Simulation summary

Compound; Space group; Case; Method; Result; measured
rhombohedral In2O3; -; -; DFT-r2SCAN; "proportion of κL due to wave-like phonon tunnelling at 300 K (Boltzmann equation, r2SCAN) 2 %; κL,max/κL,min at 300 K (r2SCAN, BTE) 1.00; lowest directional κL at 300 K (r2SCAN, phonon BTE) 15.95 W m-1 K-1; mean relative phonon linewidth at 300 K (r2SCAN) 1.8 %; lattice thermal conductivity along the most conductive direction at 300 K (BTE, r2SCAN) 15.97 W m-1 K-1; thermal-conductivity-weighted median phonon mean free path at 300 K from r2SCAN BTE calculations 112.7 nm"; -
Zr3Al; Pm-3m; -; DFT-r2SCAN; "density 5.95 g cm⁻³; ΔE vs. competing phases -11 meV per atom; cohesive energy of the solid 5.47 eV atom⁻¹; DOS at EF 0.68 per eV per atom"; density 5.971 g/cm³ (X-ray density)
Ra2MgCl6; #225; -; r2SCAN+rVV10; total magnetic moment per atom 0.00 μ_B/atom; -
Li3Sc(BO3)2; #2; -; DFT-PBEsol; theoretical Eg^dir 4.77 eV; -
SmSiBO5; P31; -; r2SCAN, of the electrons alone, at long wavelengths; "refr. index 1.798; birefringence Δn 0.026"; -
GeF3; #14; -; DD-r2SCANH with spin-orbit coupling; theoretical band-gap energy 8.29 eV; -
K2SeBr6; Fm-3m; -; DFT-r2SCAN; formation energy -1.01 eV atom⁻¹; -
CsAuO; #139; -; DD-r2SCANH with spin-orbit coupling; difference between the lowest direct and fundamental band gaps (E_dir − Eg) in DD-r2SCANH 0.00 eV; -
Zr2TiBeN; #63; -; r2SCAN+rVV10; average volume per atom 14.8 Å³/atom; -
LiHfS2; #166; -; r2SCAN+rVV10, from the optical spectrum; free-carrier plasma energy 4.61 eV; -
SrPb3Te2I4; #164; -; vdW-DF3-opt2; average volume per atom 39.7 Å³/atom; -
spinel CuIn5S8; -; -; DFT-HSE06; theoretical Eg^dir 1.24 eV; CuIn5S8 (alloy, Fd-3m): smallest direct gap 1.62 eV (300 K, photoresponse edge of a surface barrier)
Y2ZnSe4 spinel; -; -; r2SCAN, of the electrons alone, at long wavelengths; "birefringence Δn 0.000; refr. index 2.608"; -
Rb2AgBiCl6; #225; -; r2SCAN+rVV10; average volume per atom 30.2 Å³/atom; -
Sr3(AsO4)2; R-3m; -; DFT-r2SCAN; me* 0.43 m₀; -
Na2LiF3; P-3m1; -; DFT-PBEsol; ε(0) 9.5; -
AgCuGa2O4; #166; -; DFT-r2SCAN; theoretical Kane parameter Ep for the transition across the lowest direct bandgap 0.00 eV; -
K5Te3; #87; -; DFT-HSE06; theoretical Eg^dir 0.93 eV; -
MgB; P63/mmc; -; DFT-r2SCAN; "density 2.31 g cm⁻³; ΔE vs. competing phases 11 meV per atom; cohesive energy of the solid 4.08 eV atom⁻¹; DOS at EF 0.23 per eV per atom"; -
OsGa2Sn; #136; -; DFT-PBEsol; average volume per atom 18.8 Å³/atom; -
ZrSb; Cmcm; -; r2SCAN+rVV10; "highest plasma frequency ωp in any direction 2.27 eV; ωp,max/ωp,mid 1.1"; -
Li3RhB2C2; #166; -; the learned potential PET-MAD, at its own relaxed structure and not DFT's; "mean atomic volume of the MLFF-optimized structure 8.88 Å³/atom; MLIP formation energy (MLIP-relaxed structures) -0.389 eV atom⁻¹; energy relative to competing phases from a machine-learning potential at its own optimized geometries 21 meV per atom"; -
Pt3Sb; I4/mmm; -; r2SCAN, from the optical spectrum; free-carrier plasma energy 2.09 eV; -
PbMo2O6; #123; wavelength: 633, thickness: 10; PBEsol, for the best-conducting or the mean polarisation; first plasmon energy Ep (best-conducting or mean polarisation) 1.83 eV; -